crystal; space group; case; method; energy of formation [eV per atom]; measured
monoclinic Yb2NiAg2Zn4; Cm; -; DFT (r2SCAN); -0.30; -
tetragonal Ge2C; P4_2/ncm; -; DFT (r2SCAN); 0.40; -
β-VO(PO4); -; -; r2SCAN+rVV10; -2.47; VO(PO4) (phase not stated): formation enthalpy = -1658.5 kJ/mol (298 K)
cubic BaZrO3; -; -; r2SCAN+rVV10; -3.67; formation enthalpy = -1780 kJ/mol (298 K, Barin's thermochemical tables)
Ba5Ca3Nb9O26F; Cm; no spin; DFT (r2SCAN); -3.10; -
hexagonal Sc3CuAl3Ge2; P-62m; -; DFT (r2SCAN); -0.68; -
trigonal MnFeSi; P-3m1; -; DFT (r2SCAN); -0.26; -
Cu3Ga3SiSe8; P-4; -; DFT (r2SCAN); -0.56; -
orthorhombic NaTaS3; Pnma; -; DFT (r2SCAN); -1.14; -
1T-Sc2CCl2; P-3m1; -; r2SCAN+rVV10; -1.88; -
cubic TcBe3; Pm-3m; -; DFT-PBE; -0.25; -
LiNbAl2; I4/mmm; -; DFT (r2SCAN); -0.09; -